According to r2SCAN+rVV10, AgCdInPo3 (Cm) has a formation energy E_f of the most favorable swap defect between two different elements of 0.07 eV.
At the r2SCAN+U level, Cu20GeO12(AsO4)7 (P1) (remark: the magnetic order is undecided) shows a largest site-resolved magnetic moment of 0.71 Bohr magnetons, a spontaneous magnetization of 0.04 T and an E(lowest non-FM order) − E(FM) of -7 meV per magnetic atom.
According to r2SCAN, La3B2N3 (P2/m) has a ΔH_f of -1.3 eV per atom.
At the RPBE level, a (001)-oriented surface of MnPtZn2 (Pmmn) shows a RPBE adsorption energy of O of -0.032 eV.
According to r2SCAN+rVV10, Nd2Pt2O7 (Fd-3m) has an atomic volume of 13 Å³/atom. When Nd2Pt2O7 (Fd-3m) is measured, the volume is 12.80 Å³/atom (diffraction).
At the r2SCAN+rVV10 level, SrPdIn (Pnma) shows a magnetic moment of 0.0 μB/atom.
At the r2SCAN level, a (010)-oriented surface of MoRu3P2 (Pmc2_1) shows a work function φ of 4.6 eV.
According to r2SCAN, Nb5W4 (I4/mmm) has a shear modulus G of 63 GPa and an E of 174 GPa.
At the r2SCAN level, an interstitial Cl atom in Fe7Ni5 (Cmmm) shows a binding energy of an extra chlorine atom to the host lattice of -3.65 eV, a relaxation volume of one Cl interstitial of 21.8 Å^3 and a difference in total cell magnetic moment (with minus without one interstitial Cl atom) of 0.12 Bohr magnetons.
According to r2SCAN+U, CaScTi(PO4)3 (R3c) has a magnetic moment of 0.0 μB/atom.
At the r2SCAN level, MgCd3S4 (P-4m2) shows a magnetic moment of 0.0 μB/atom.
At the r2SCAN+rVV10 level, a (001)-oriented surface of GeIr2O6 (C2/m) shows a work function φ of 6.2 eV.
At the HSE06 level, C4H6ON2S2 (P-1) shows a calculated minimum direct band gap of 3.74 eV.
According to the study of doping limits (r2SCAN, against HSE06's band edges), Mg4CdTe5 (I-4) has a p-type dopability limit above the valence band edge of 0.20 eV and an n-type Fermi-level limit below E_C of 0.19 eV.
According to r2SCAN, Sr3(PO4)2 (C2/c) has a magnetic moment of 0.0 μB/atom.
At the HSE06 level, Sc2TeO6 (P321) shows a calculated minimum direct band gap of 5.10 eV.
At the r2SCAN level, Hf3PtN (Cmcm) shows a bulk modulus B of 196 GPa.
According to r2SCAN+U, SrMg14FeSi8O32 (P-1) has a calculated fundamental gap including spin–orbit effects of 3.51 eV.
According to HSE06, RuCd3In8Sn4As16 (I-4m2) has a calculated bandgap energy of 0.0 eV.
According to r2SCAN, antiperovskite Ca3SnO (Pm-3m) (remark: with most of the surface rearranged) has a degree of elongation of the equilibrium particle shape of 1, a flatness of the minimum-surface-energy crystal shape of 1, a ⟨γ⟩_Wulff of 0.976 J m-2, a formation energy ΔE_f for a 5 nm crystallite of -1.638 eV per atom and a sphericity of the equilibrium crystal shape of 0.96.
At the PBEsol level, the (10-17) surface of PdAu6 (R-3m) shows a surface energy of 1.2 J m-2.
According to r2SCAN+rVV10, o-hafnium dioxide (Pca2_1) has a bulk modulus B of 229 GPa. Experiment gives HfO2 (PbCl2 type, Pnma) a bulk modulus of 340 GPa.
At the r2SCAN+U level, SrY7Mo8F48 (P-1) shows a mass density of 3.41 g/cm3, an energy relative to competing phases of 65 meV atom⁻¹ and an electronic DOS g(E_F) of 0.22 per eV per atom.
At the G₀W₀@r2SCAN level, barium antimonate (P-31m) shows a calculated electronic energy gap E_g in the G0W0 approximation of 5.65 eV.
At the r2SCAN level, SrCo2As2 (I4/mmm) shows a mass density of 6.47 g/cm3, an energy relative to competing phases of -9 meV atom⁻¹, an E_coh of 4.01 eV per atom and an electronic DOS g(E_F) of 0.51 per eV per atom.
At the r2SCAN level, antimony(III) selenide (P-31m) shows a magnetic moment of 0.0 μB/atom.
According to HSE06, Hg8Cd7NiO16 (C2/m) has a ΔH_f of -0.7 eV per atom.
At the r2SCAN level, a (130)-oriented surface of Zr4GaN2 (Cmcm) (remark: on (130), next to Zr) shows a dissociation barrier of adsorbed H2O (r2SCAN) of 0.19 eV, an energy of dissociatively adsorbed H2O with adjacent fragments, using the r²SCAN functional of -2.91 eV and a r2SCAN saddle-point energy for H2O dissociation of -0.703 eV.
According to HSE06, RbNbOI4 (C2) has a calculated bandgap energy of 1.7 eV.
At the r2SCAN+rVV10 level, RbNdTe4 (P4/nbm) shows a ΔH_f of -1.1 eV per atom.
At the HSE06 level, AgCd2GaTe4 (I-4) shows a calculated bandgap energy of 1.2 eV.
According to r2SCAN, BiMg2O2(PO4) (Cmcm) has an ε_elec from r2SCAN of 3.31.